Simulation summary

CsLiZrSe3 (space group Cmcm) | r2SCAN | high-frequency dielectric constant ε_∞ 6.57 | frequency of the lowest-lying optic mode at the zone centre 27 1/cm | highest optical phonon frequency for q → 0 including the nonanalytic term 446 1/cm | average frequency of the IR-active modes 33 1/cm
Rb2 S4 Zr1 (space group Pbca) | r2SCAN+rVV10 | ε(0) 9
1T-TaS2 | r2SCAN | hyperbolic bandwidth 0.29 eV | CIELAB chroma 22 | L* colour parameter 71 | a* (CIE 1976 L*a*b*) -3 | b* 21 | minimum principal-axis plasma energy ħω_p,min 2.17 eV
Na1 O3 Ta1 (space group R3c) | r2SCAN | V/N 12 Å³/atom; vs lab value: Na1 O3 Ta1 (Pnma): volume = 12.54 Å³/atom (diffraction)
Sb1 Te2 (space group P-3m1), wavelength: 250, thickness: 10 | PBEsol, for the best-conducting or the mean polarisation | lowest plasmon resonance energy (max-conductivity or avg. polarization) 5.23 eV
C1 In2 N2 O2 (space group P-3m1) | HSE06 | calculated bandgap energy 3.3 eV
CsLi(N3)2 (space group P21/m) | G0W0@r2SCAN (with r2SCAN's spin-orbit coupling added) | calculated smallest direct gap from G0W0 with spin-orbit coupling 7.60 eV | calculated minimum direct gap minus fundamental gap from G0W0 with spin-orbit coupling 0.00 eV
Hf1 K2 Te3 (space group P6_3/mcm) | r2SCAN+rVV10 | wavenumber of the softest optical phonon 33 1/cm | highest optical phonon frequency for q → 0 including the nonanalytic term 172 1/cm